According to HSE, tungstenite (WS2) in P6_3/mmc has a calculated width of the largest electronic gap close to E_F of 1.593 eV and a calculated energy gap between occupied and unoccupied states of 1.593 eV. Experiment gives WS2 (P63/mmc) a band gap of 1.4 eV (layered van der Waals crystal, 300 K, ionic liquid-gated ambipolar transistor transfer curves).

At the GGA-PBE level, Se(I) in Ba2OI2 in Ibam (doped with 25% selenium) shows a calculated width of the largest electronic gap close to E_F of 2.493 eV and a calculated energy gap between occupied and unoccupied states of 0.169 eV.

According to r²SCAN, Al substituting for Si in HfSiC2 in R3m (1 in 7) has a calculated width of the largest electronic gap close to E_F of 1.614 eV and a calculated energy gap between occupied and unoccupied states of 0.000 eV.

At the GGA-PBEsol level, Si(In) (site 2 of 3) in ordered Sc0.5In0.5N in P2/m (doped with 25% silicon) shows a calculated width of the largest electronic gap close to E_F of 1.019 eV and a calculated energy gap between occupied and unoccupied states of 0.000 eV.

According to rSCAN, Au substituting for Mg in MgCd3S2Se2 in P3m1 (1 in 4) (remark: doubtful: the moment doesn't fit the electron count, so bands are partly filled on this k-mesh) has a calculated width of the largest electronic gap close to E_F of 1.074 eV and a calculated energy gap between occupied and unoccupied states of 0.000 eV.

At the PBE+D3 level, In substituting for Mg in MgAl2S2Se2 in R-3m (under -2.4% of biaxial strain in the (0001) plane (on the ordered crystal's own axes), 1 in 4) (remark: doubtful) shows a calculated width of the largest electronic gap close to E_F of 1.352 eV.

At the HSE06@PBE level, MgZnTe2 in P3m1 shows a calculated width of the largest electronic gap close to E_F of 2.216 eV and a calculated energy gap between occupied and unoccupied states of 2.216 eV.

According to r2SCAN0, neutral Cu(i) in tungsten oxide (WO3) in Cmmm ((110)-oriented, in-plane biaxial strain of +0.75%, supercell size 32 atoms) has a calculated width of the largest electronic gap close to E_F of 0.870 eV, a calculated energy gap between occupied and unoccupied states of 0.000 eV, a total magnetization of the cell of 1 μB and a maximum local spin moment of 0.190 μB. As measured, undoped WO3 (monoclinic) has a band gap of 2.6 eV (approximate value).